Al2AsSb (R3m) was studied in r²SCAN, where its lowest Γ-point phonon frequency excluding acoustic modes (imaginary reported as negative) equals 64.65 1/cm.
orthorhombic W2MoO9 (Cmmm, No. 65) (+2.25% equibiaxial strain in (001)) was studied in GGA-PBE, where its average volume per atom equals 16.0 Å³ per atom.
Within GW (G₀W₀@PBE), trigonal Cu2GaAlO4 (P-3m1, No. 164) is found to have a calculated energy gap of 2.31 eV. Experiment gives CuAl0.5Ga0.5O2 (alloy, R-3m) a band gap of 2.84 eV (optical absorption).
Within GGA-PBE, rhombohedral Sc2InAlO6 (R3, No. 146) (-1% equibiaxial strain in (0001)) is found to have an electron band mass of 0.47 mₑ.
Within PW91, trigonal PbSiC2 (P3m1, No. 156) (remark: doubtful: it includes the strain energy of another functional's geometry) is found to have a formation enthalpy of 0.90 eV atom⁻¹.
Within mBJ, tetragonal Pb2TiSnO6 (P4/mmm, No. 123) is found to have an electron band mass of 0.36 mₑ.
Within GGA-PBEsol, Hg2SSe (P3m1) (remark: doubtful) is found to have a stiffness matrix element C44 of 12.09 GPa, a ν_VRH of 0.382, a polycrystalline longitudinal sound velocity of 3.067 km s⁻¹, a polycrystalline shear wave velocity of 1.342 km s⁻¹ and a Debye temperature from elastic wave velocities of 149.9 K.
monoclinic MgZn7O8 (Pm, No. 6) (-1.6% equibiaxial strain in (010)) was studied in GGA-PBE, where its average volume per atom equals 12.2 Å³ per atom.
Within revPBE, zinc-blende GaN (F-43m) is found to have a calculated energy gap of 1.59 eV. Measurements on it find a band gap of 3.3 eV (zincblende, low temperature).
trigonal Al3PAsSb (P3m1, No. 156) was studied in PBE+D3, where its formation enthalpy equals -0.39 eV atom⁻¹.
Within r²SCAN, cubic perovskite SrHfO3 is found to have a calculated Eg (direct) of 4.672 eV. Experiment gives SrHfO3 (Pnma) a band gap of 6.1 eV (film, spectroscopic ellipsometry).
Ta3WSe8 (Imm2) was studied in SevenNet-0 (machine-learned potential) (remark: doubtful: it includes the strain energy of another functional's geometry), where its formation enthalpy equals -0.75 eV atom⁻¹.
Within rVV10, hexagonal WMo3Te8 (P-6m2, No. 187) (ε = +3% along [1-100], all other strain components zero) is found to have a directional harmonic mean hole mass ⟨1/mh*⟩⁻¹ of 1.416 mₑ, an energy difference ΔE with respect to the unstrained lattice of 8.065 meV/atom and an axial stress under uniaxial loading (tensile positive) of 3.138 GPa.
Within r²SCAN, trigonal Ga2PAs (P3m1, No. 156) (P3m1-type order, 33% pairs of dissimilar atoms) is found to have an E_rel (reference: P3m1 ordering, 17% unlike pairs) of 0.080 meV/atom.
orthorhombic GeSiO4 (C2221, No. 20) was studied in GGA-PBEsol, where its lowest Γ-point phonon frequency excluding acoustic modes (imaginary reported as negative) equals 58.99 1/cm.
orthorhombic HfTiSi2 (Cmmm, No. 65) (under an applied pressure of 20 GPa) was studied in GGA-PBEsol, where its N(E) within ~0.2 eV of EF equals 0.435 states/eV per atom.
Within GGA-PBE, monoclinic SiC (C2/c, No. 15) is found to have a calculated energy gap of 0.00 eV. In the lab, SiC (6H, P63mc) shows a band gap of 3.0 eV (298 K).
Within PBE+D3(BJ), monoclinic MoSeS (C2/m, No. 12) (+1% equibiaxial strain in (100)) is found to have a directional harmonic mean hole mass ⟨1/mh*⟩⁻¹ of 0.775 mₑ, an energy difference ΔE with respect to the unstrained lattice of 2.618 meV/atom and an average in-plane stress (tensile positive) of 2.394 GPa.
tetragonal MnFeCo2Pt2Ni2 (P4/mmm, No. 123) (+2.4% (001) biaxial strain, out-of-plane dimension fixed) was studied in GGA-PBE, where its mean nearest-neighbour (NN) spacing equals 2.556 Å, its shortest Mn–neighbor distance in the first coordination shell equals 2.578 Å and its maximum first-shell bond length around manganese equals 2.734 Å.
A two-dimensional structure of RbNbCl6 was studied in r²SCAN, where its ionisation energy equals 8.00 eV.
Within BLYP, tetragonal GeSb2Se4 (I-4m2, No. 119) (remark: doubtful: it includes the strain energy of another functional's geometry) is found to have a formation enthalpy of -0.04 eV atom⁻¹.
tetragonal SiGe2N4 (I-42d, No. 122) (-1.5% equibiaxial strain in (001)) was studied in GGA-PBEsol, where its calculated energy gap equals 2.79 eV.
Sc2Y2Al3N7 (Cm) was studied in GGA-PBEsol, where its directional harmonic mean hole mass ⟨1/mh*⟩⁻¹ equals 0.467 mₑ.
Within HSE03, rhombohedral Li3BiS3 (R3c, No. 161) is found to have a calculated Eg (direct) of 3.388 eV.
Within r²SCAN, orthorhombic MnNiF4 (Cmmm, No. 65) is found to have a maximum spin magnetic moment on a single atom of 4.586 Bohr magnetons.
Within GGA-PBEsol, orthorhombic AgAuO (Cmme, No. 67) (uniaxially strained by +2.4% along [100]) is found to have a directional harmonic mean hole mass ⟨1/mh*⟩⁻¹ of 0.253 mₑ, an energy difference ΔE with respect to the unstrained lattice of 0.837 meV/atom and an axial stress under uniaxial loading (tensile positive) of 0.655 GPa.
Within PET-MAD-S 1.6 (machine-learned potential), Mg3HgSTe3 (Pmm2) (-0.5% uniaxial strain along [100]) is found to have an average volume per atom of 31.3 Å³ per atom.
Within vdW-DF2, orthorhombic CdZn3O4 (Amm2, No. 38) (-1% equibiaxial strain in (001)) is found to have a directional harmonic mean hole mass ⟨1/mh*⟩⁻¹ of 0.258 mₑ.
orthorhombic YCuOS (Pmm2, No. 25) (under an applied pressure of 5 GPa) was studied in GGA-PBEsol, where its cell parameter a equals 3.760 Å, its cell length b equals 4.211 Å, its c-axis lattice parameter equals 4.001 Å, its theoretical density equals 5.256 g/cm³, its mean nearest-neighbour (NN) spacing equals 2.131 Å and its shortest Cu–neighbor distance in the first coordination shell equals 2.045 Å.
tetragonal Na2Mn2O3 (P43212, No. 96) was studied in r²SCAN, where its net magnetization equals 0.00 μB per atom.
rhombohedral Ga4Br7 (R-3m, No. 166) was studied in HSE06@PBE, where its calculated energy gap equals 2.87 eV.
Within CHGNet 0.3.0 (machine-learned potential), cubic Mg3VO4 (Pm-3m, No. 221) is found to have an average volume per atom of 10.0 Å³ per atom.